Calculated properties

## CrAu₃ [#139]
r2SCAN results
Fermi-level density of states: 0.19 per eV per atom

## MgAg3Ga [P21/c]
r2SCAN results
nearest-neighbour Ag–Ga distance: 2.77 angstrom
nearest-neighbour Mg–Ag distance: 2.82 angstrom

## C₂H₅O₅P [#19]
r²SCAN+rVV10 results
nearest-neighbour H–O distance: 1.01 angstrom
nearest-neighbour C–H distance: 1.09 angstrom
nearest-neighbour C–O distance: 1.23 angstrom
nearest-neighbour P–O distance: 1.50 angstrom

## Sr₂Mn₂P₂N [#12]
r2SCAN results
unsigned quadrupole coupling constant (QCC) of Mn: 42.5 MHz
max. NQR freq. (Mn): 12.1 MHz
V_zz(P): -1.40 ×10²¹ V/m²
P-site field-gradient asymmetry parameter: 0.08
V_zz(N): -1.06 ×10²¹ V/m²
N-site field-gradient asymmetry parameter: 0.40

## La3MnGaSe7 [P63]
r²SCAN+rVV10 results
K/μ: 2.10
longitudinal sound velocity v_L: 3.85 km/s
S-wave velocity V_S: 2.08 km/s
average sound velocity: 2.32 km/s
Debye temperature: 234 K
minimum lattice thermal conductivity: 0.51 W/(m·K)

## K₄Au₂IBr [#10]
r²SCAN+rVV10 results
calculated minimum direct band gap with spin-orbit coupling: 2.86 eV

## NaTl2MoF6 [Fm-3m]
r²SCAN+U shifted to the HSE06 gap results
refractive index n (λ → ∞): 1.80
electronic contribution to the dielectric constant: 3.23
refractive index n (λ = 589 nm): 1.84
V-number: 28
direct absorption edge (α = 1 μm⁻¹): 4.83 eV
calculated absorption edge offset above E_g: 1.87 eV

## BaZrO₃ [#167]
HSE06 results
calculated band-gap energy: 4.70 eV
observed: BaZrO3 (Pm-3m): band gap 4.97 eV (powder, 295 K, diffuse reflectance)

## Ti2MoIn [P4/mmm]
r2SCAN results
V/N: 17.4 Å³ per atom

## CePu₂N₄ [#227]
r2SCAN results
spacing between the uppermost valence band and the next one of like spin: 0.05 eV

## CsMgAsS₃ [#11]
HSE06 results
calculated minimum direct band gap: 2.46 eV
bandgap calculated with spin–orbit coupling (SOC): 1.98 eV

## PtGeTe [Pmn21]
r2SCAN results
V/N: 21.6 Å³ per atom

## Ca2Cu(AsO4)2·2H2O [P21/c]
r²SCAN+U results
ΔH_f: -1.82 eV/atom

## La12Co6Au [Im-3]
r2SCAN results
Au 5d PDOS per atom integrated over occupied states: 9.7
occupied Au 5d band center relative to the Fermi level: -4.21 eV

## RhZr₆Br₁₅ [#229]
r²SCAN+rVV10 results
nearest-neighbour Rh–Zr distance: 2.57 angstrom
nearest-neighbour Zr–Br distance: 2.69 angstrom

## C₄H₄N₆S₂ [#15]
r²SCAN+rVV10 results
conduction-band density-of-states effective mass: 14 m0
effective density of states at the conduction band edge at room temperature: 1.3e+21 per cm³
energy distance from the lowest conduction band to the next: 0.00 eV
effective hole mass: 14 m0
density-of-states mass m_d* for holes: 15 m0
valence band effective density of states N_v at room temperature: 1.5e+21 per cm³

## Sr3YIrO6 [R-3c]
r2SCAN results
ΔE(VB1–VB2): 0.00 eV

## Cu₃Ga₄ [#12]
r2SCAN results
Cu 3d PDOS per atom integrated over occupied states: 9.7
occupied Cu 3d band center relative to the Fermi level: -3.77 eV
Ga 4s PDOS per atom integrated over occupied states: 1.2
occupied Ga 4s band center relative to the Fermi level: -6.24 eV
Ga 4p PDOS per atom integrated over occupied states: 2.2
occupied Ga 4p band center relative to the Fermi level: -3.77 eV

## MgRuPtGa [F-43m]
r2SCAN results
ruthenium 4d density of states at the Fermi energy per eV per ruthenium atom: 0.70
platinum 5d density of states at the Fermi energy per eV per platinum atom: 0.14
gallium 4s density of states at the Fermi energy per eV per gallium atom: 0.032
gallium 4p density of states at the Fermi energy per eV per gallium atom: 0.16

## CaAlSn [#194]
r2SCAN results
compression modulus: 47 GPa

## Zr₃NiAl₃Ge₂ [#189]
r2SCAN results
wavelength of the reflectance dip: 520 nm
R_min at the reflectivity dip: 46 %

## Na₂NpO₂Cl₄ [#12]
r2SCAN results
formation energy relative to the convex hull: 35 meV/atom
cohesion energy: 4.16 eV/atom
density: 3.65 g/cm^3
formation energy per atom including spin-orbit coupling: -2.240 eV/atom

## CaIn₂O₄ [#62]
r²SCAN shifted to the HSE06 gap results
refractive index n (λ → ∞): 1.97
electronic contribution to the dielectric constant: 3.89
refractive index n (λ = 589 nm): 2.02
long-wavelength Δn: 0.028
birefringence at a wavelength of 589 nm: 0.026
V-number: 30

## rock-salt PrP
r²SCAN+rVV10 results
average Bader charge of Pr: 1.72 e
average Bader charge of P: -1.72 e